LDA gives a Si_Ga center (next to 4 As) in Al4Ga2As5Sb [R3, No. 146] (sublattice concentration 1/8) a computed widest gap near the Fermi level of 0.483 eV and a computed gap between filled and empty levels of 0.000 eV.
LDA gives a neutral Mg_i center in ordered Mg0.25Zn0.75WO4 [P2, No. 3] (24 atoms/cell) a computed widest gap near the Fermi level of 3.080 eV and a computed gap between filled and empty levels of 0.000 eV.
HSE06 predicts that ordered PbZr0.5Ti0.5O3 [Cm, No. 8] has a computed widest gap near the Fermi level of 3.928 eV and a computed gap between filled and empty levels of 3.928 eV.
LDA gives an I_Te center (site 1 of 5) in Ga7Te10 [R32, No. 155] (sublattice concentration 1/20) a computed widest gap near the Fermi level of 0.792 eV and a computed gap between filled and empty levels of 0.000 eV.
r2SCAN+rVV10 predicts that a Ga_In center in InCaO2Cl [C2/m, No. 12] (sublattice concentration 1/6) has a computed widest gap near the Fermi level of 3.462 eV and a computed gap between filled and empty levels of 3.462 eV.
DD-RSH-CAM predicts that a neutral V_As center (next to 3 Al and 1 In) in ordered In0.5Al2.5N2As [R3, No. 146] (48 atoms/cell) has a computed widest gap near the Fermi level of 1.464 eV, a computed gap between filled and empty levels of 1.464 eV, a net spin moment of the cell of 1 μB and a largest spin moment on one atom of 0.275 μB.
SCAN predicts that a Pb_Na center in HgNa2Se2 [I4/mmm, No. 139] (sublattice concentration 1/10) has a computed widest gap near the Fermi level of 0.847 eV and a computed gap between filled and empty levels of 0.138 eV.
B3LYP+SOC predicts that Zr3WN6 [Cmc21] has a computed widest gap near the Fermi level of 3.113 eV and a computed gap between filled and empty levels of 3.113 eV.
PBEsol predicts that a 2D sheet of ordered HfS1.6Se0.4 has a computed widest gap near the Fermi level of 0.842 eV and a computed gap between filled and empty levels of 0.842 eV.
HSE06 gives an In_Tl center in ordered Mg0.5Zn0.5TlF3 [P4/mmm, No. 123] (doped with 25% indium) a computed widest gap near the Fermi level of 3.812 eV and a computed gap between filled and empty levels of 3.812 eV.
HSE06 gives a Ga_In center in Al2InAs3 [Cc, No. 9] (sublattice concentration 1/8) a computed widest gap near the Fermi level of 2.003 eV and a computed gap between filled and empty levels of 2.003 eV.
HLE17 gives a Pb_Ag center in SnAg2MgS4 [P-42m, No. 111] (sublattice concentration 1/8) a computed widest gap near the Fermi level of 1.047 eV and a computed gap between filled and empty levels of 0.000 eV.
r2SCAN+rVV10 gives a Bi_Ge center in double perovskite La2MgGeO6 (sublattice concentration 1/7) a computed widest gap near the Fermi level of 2.346 eV and a computed gap between filled and empty levels of 0.598 eV.
r2SCAN predicts that AlNaFr2Cl6 [Fm-3m, No. 225] has a computed widest gap near the Fermi level of 4.762 eV and a computed gap between filled and empty levels of 4.762 eV.
r2SCAN+D3(BJ)-ATM gives Zn substituting for Cu in CuAlSe2 [P42/m] (1 in 8) (remark: doubtful: the cell's symmetry or starting geometry may have kept it from a lower structure) a computed widest gap near the Fermi level of 1.467 eV and a computed gap between filled and empty levels of 0.607 eV. In experiments on undoped CuAlSe2 (I-42d), the band gap is 2.7 eV.
HSE06 gives Sn8Pb8Se4SbTe11 [R3m, No. 160] a computed widest gap near the Fermi level of 0.259 eV and a computed gap between filled and empty levels of 0.000 eV.
DD-r2SCANH predicts that alpha-PbO2-type titanium(IV) oxide has a computed widest gap near the Fermi level of 4.337 eV and a computed gap between filled and empty levels of 4.337 eV. Measurements on TiO2 (Pbcn) find an optical gap of 3.18 eV (nanostructure, roughly, taken as an indirect gap, at an unstated temperature, by EELS and diffuse reflectance, on a nanocrystalline powder).
HSE06 gives MoW2Se2Te4 [P-6m2, No. 187] a computed widest gap near the Fermi level of 0.373 eV and a computed gap between filled and empty levels of 0.373 eV.
r2SCAN50 gives B1 cadmium(II) sulfide a computed widest gap near the Fermi level of 3.859 eV and a computed gap between filled and empty levels of 3.859 eV. In the lab, CdS (greenockite, P63mc) shows a band gap of 2.4 eV.
PBE0 predicts that In2GeTe [I-42d] has a computed widest gap near the Fermi level of 0.991 eV and a computed gap between filled and empty levels of 0.991 eV.
HSE06+D3(BJ) predicts that a Nb_Hf center (site 2 of 3) in ordered Hf0.75Zr0.25S1.75Se0.25 [Pm, No. 6] (sublattice concentration 1/6) (remark: doubtful) has a computed widest gap near the Fermi level of 0.386 eV, a net spin moment of the cell of 1 μB and a largest spin moment on one atom of 0.615 μB.
sX-LDA gives C40 CrSi2 [P6222] a computed widest gap near the Fermi level of 1.603 eV and a computed gap between filled and empty levels of 1.603 eV. Experiment gives it a band gap of 0.35 eV (C40, single crystal).
SCAN0 gives a neutral S vacancy (next to 1 Cu, 2 Sc and 1 Sn) in ScCuSnS3 [Cmc21] (36-atom cell) a computed widest gap near the Fermi level of 1.858 eV and a computed gap between filled and empty levels of 1.858 eV.
HSEsol predicts that CdZn8Se9 [P1, No. 1] (far configuration) has a computed widest gap near the Fermi level of 2.058 eV and a computed gap between filled and empty levels of 2.058 eV.